Calculated properties

[HSE06 hybrid DFT] GeSi2 [P3m1]: calculated band-gap energy = 1.11 eV
[DFT (PBEsol)] TaCo3 [R-3m], +1.5% uniaxial strain along [0001]: calculated band-gap energy = 0.00 eV
[HSEsol] LiFeS2O8 [C2/m]: calculated band-gap energy = 3.04 eV
[HSE06@PBE] InGa6AlN8 [Cm], +3% uniaxial strain along [100]: calculated band-gap energy = 2.50 eV
[HSE03] Al4SbN3 [Cm], at the lattice parameters of Al4AsN3: calculated band-gap energy = 0.00 eV
[DFT (PBE)] IrMoSe4, freestanding sheet: calculated band-gap energy = 0.28 eV
[DFT-LDA] Ba2TiSnO6 [P4/mmm]: calculated band-gap energy = 2.37 eV
[GW (G0W0 from PBE)] Al2SeS [P-6m2]: calculated band-gap energy = 2.12 eV
[HSE06@PBE] Na6Cl5I [Cmmm]: calculated band-gap energy = 5.70 eV
[r2SCAN meta-GGA] Ga3AlAs4 [P3m1]: calculated band-gap energy = 1.10 eV [experiment: Ga0.75Al0.25As (alloy, F-43m): band gap = 1.81 eV (film, 300 K, direct, reflectivity)]
[PBE+D3(BJ)] KAgBrI [R3m]: calculated band-gap energy = 2.33 eV
[DFT (PBEsol)] pyrargyrite Ag3SbS3 [R3c], +2.4% biaxial strain in the (0001) plane, other dimensions held: calculated band-gap energy = 0.43 eV [experiment: unstrained Ag3SbS3 (pyrargyrite, R3c): band gap = 1.84 eV (powder, diffuse reflectance spectroscopy)]
[HSE06@PBE] LaYLu2O6 [Pm], -1% strain applied along the [100] axis: calculated band-gap energy = 5.37 eV
[HSE06@PBE] MoSeTe [P-6m2], +1.8% shear strain between [11-20] and [1-100]: calculated band-gap energy = 1.04 eV
[HSE06 hybrid DFT] CdZnO2 [P3m1], (0001) in-plane biaxial strain of +4.5%: calculated band-gap energy = 1.49 eV
[PBE+D3(BJ)] sinoite (Si2N2O), (001) in-plane biaxial strain of +0.5%: calculated band-gap energy = 4.86 eV
[HSEsol] ScGa2AlO6 [R3], -1.5% biaxial strain in the (0001) plane: calculated band-gap energy = 5.57 eV
[HSE06@PBE] Ba4Zn2AsPBi2 [Cm]: calculated band-gap energy = 0.87 eV
[DFT-LDA] InS, freestanding sheet: calculated band-gap energy = 1.92 eV
[GW (G0W0 from PBE)] cubic BaCl2: calculated band-gap energy = 7.87 eV
[HSE06@PBE] LaYAl2O6 [R32]: calculated band-gap energy = 6.68 eV
[HSE06@PBE] InSe, freestanding sheet: calculated band-gap energy = 2.40 eV
[DFT-LDA] NiCu3Al4 [P4/mmm]: calculated band-gap energy = 0.00 eV
[DFT-LDA] SnSi5Ge6 [Pm], +1.6% [100] uniaxial strain, lateral dimensions fixed: calculated band-gap energy = 0.21 eV